DFT results

Measurements on Y2Se3 (Fddd) find a density of 5.13 g/cm³.
Q: What does PBE+D3(BJ) give for Y2Se3 (space group R-3m)?
A: The crystallographic density Dx is 5.009 g/cm^3, the average nearest-neighbor distance is 2.791 angstrom, the unit-cell edge length a is 4.093 angstrom, the unit-cell edge length c is 28.43 angstrom and the mean distance between the yttrium site and the 6 closest atoms is 2.870 angstrom.

Q: What does r²SCAN give for LaAg2 (space group P6/mmm)?
A: The crystallographic density Dx is 7.914 g/cm^3, the average nearest-neighbor distance is 2.953 angstrom, the unit-cell edge length a is 4.779 angstrom, the unit-cell edge length c is 3.761 angstrom and the mean distance between the silver site and the 3 closest atoms is 2.759 angstrom.

Q: What does LDA give for ordered Ge0.5Sn0.5VC (space group P3m1)?
A: The crystallographic density Dx is 6.004 g/cm^3, the average nearest-neighbor distance is 2.042 angstrom, the unit-cell edge length a is 3.269 angstrom, the unit-cell edge length c is 9.481 angstrom and the mean first-shell distance ⟨R⟩ for the V site is 1.920 angstrom.

When NbO2 (P42/mnm) is measured, the density is 5.9 g/cm³ (rutile type) and a = 4.84 Å (rutile).
Q: What does PBE give for rutile NbO2 (space group P42/mnm)?
A: The crystallographic density Dx is 5.775 g/cm^3, the average nearest-neighbor distance is 2.031 angstrom, the unit-cell edge length a is 4.960 angstrom, the unit-cell edge length c is 2.920 angstrom and the mean distance between the niobium site and the 6 closest atoms is 2.061 angstrom.

Q: What does PBEsol give for ordered TaZr0.5Ti0.5O4 (space group Pmm2)?
A: The crystallographic density Dx is 8.407 g/cm^3, the average nearest-neighbor distance is 2.018 angstrom, the unit-cell edge length a is 3.501 angstrom, the cell length b is 3.519 angstrom, the unit-cell edge length c is 10.08 angstrom and the mean distance between the tantalum site and the 4 closest atoms is 2.019 angstrom.

Q: What does PBE give for In2GaAlN4 (space group P3m1)?
A: The crystallographic density Dx is 5.848 g/cm^3, the average nearest-neighbor distance is 2.012 angstrom, the unit-cell edge length a is 3.370 angstrom, the unit-cell edge length c is 11.04 angstrom and the mean distance between the nitrogen site and the 4 closest atoms is 2.069 angstrom.

As measured, SrCN2 (R-3m) has a = 3.973, c = 15.028 Å (293 K, diffraction).
Task: estimate the PBE result for beta-SrCN2.
Answer: crystallographic density Dx 3.013 g/cm^3, average nearest-neighbor distance 1.592 angstrom, unit-cell edge length a 4.007 angstrom, unit-cell edge length c 15.18 angstrom and mean distance between the strontium site and the 6 closest atoms 2.649 angstrom

Q: What does PBEsol give for Be2ZnCd3Se6 (space group P1)?
A: The crystallographic density Dx is 5.410 g/cm^3, the average nearest-neighbor distance is 2.344 angstrom, the unit-cell edge length a is 6.947 angstrom, the cell length b is 6.951 angstrom, the unit-cell edge length c is 6.990 angstrom and the mean first-shell distance ⟨R⟩ for the Se site is 2.450 angstrom.

Task: estimate the PBE result for PbSi3C2Ge2 (space group Cm).
Answer: crystallographic density Dx 5.543 g/cm^3, average nearest-neighbor distance 2.113 angstrom, unit-cell edge length a 16.83 angstrom, cell length b 3.096 angstrom, unit-cell edge length c 5.335 angstrom and conventional unit-cell parameter β 96.77 deg

Task: estimate the PBEsol result for CdCrTe2 (space group Cm) (remark: not the ground state).
Answer: crystallographic density Dx 5.585 g/cm^3, average nearest-neighbor distance 2.688 angstrom, unit-cell edge length a 7.981 angstrom, cell length b 4.392 angstrom, unit-cell edge length c 7.641 angstrom and conventional unit-cell parameter β 111.3 deg

As measured, SrTiO3 (Pm-3m) has a density of 5.13 g/cm³ (specific gravity) and a = 3.91 Å (single crystal, 298 K, (110)-oriented substrate, X-ray diffraction).
Task: estimate the PBE result for cubic SrTiO3 (space group Pm-3m).
Answer: crystallographic density Dx 4.972 g/cm^3, average nearest-neighbor distance 2.135 angstrom, unit-cell edge length a 3.942 angstrom and mean distance between the titanium site and the 6 closest atoms 1.971 angstrom

When SrGa2 (P6/mmm) is measured, a = 4.344, c = 4.732 Å (AlB2 type).
Q: What does PBEsol give for SrGa2 (space group P6/mmm)?
A: The crystallographic density Dx is 5.017 g/cm^3, the average nearest-neighbor distance is 2.794 angstrom, the unit-cell edge length a is 4.299 angstrom, the unit-cell edge length c is 4.695 angstrom and the mean distance between the strontium site and the 12 closest atoms is 3.416 angstrom.

Q: What does LDA give for WVN2 (space group P3m1)?
A: The crystallographic density Dx is 9.996 g/cm^3, the average nearest-neighbor distance is 1.876 angstrom, the unit-cell edge length a is 2.976 angstrom, the unit-cell edge length c is 5.693 angstrom and the mean distance between the vanadium site and the 4 closest atoms is 1.854 angstrom.

Measurements on Cs2NaYBr6 (Fm-3m) find a = 11.301 Å (elpasolite (cubic K2NaAlF6 type), powder X-ray diffraction). Measurements on Cs2NaYBr6 (Fm-3m) find a density of 3.9 g/cm³ (Ce-doped).
Task: estimate the PBEsol result for elpasolite Cs2NaYBr6 (space group Fm-3m).
Answer: crystallographic density Dx 4.024 g/cm^3, average nearest-neighbor distance 3.007 angstrom, unit-cell edge length a 11.23 angstrom and mean distance between the bromine site and the 2 closest atoms 2.807 angstrom

Task: estimate the PBE result for Fe2Co4PbSi (space group R-3m).
Answer: crystallographic density Dx 9.512 g/cm^3, average nearest-neighbor distance 2.383 angstrom, unit-cell edge length a 4.041 angstrom, unit-cell edge length c 21.58 angstrom and mean distance between the lead site and the 8 closest atoms 2.734 angstrom

In experiments on Au (Fm-3m), the density is 19.32 g/cm³ (ccp, 293 K) and a = 4.062 Å.
Q: What does PBE give for Au (space group Fm-3m)?
A: The crystallographic density Dx is 18.26 g/cm^3, the average nearest-neighbor distance is 2.937 angstrom, the unit-cell edge length a is 4.153 angstrom and the mean distance between the gold site and the 12 closest atoms is 2.937 angstrom.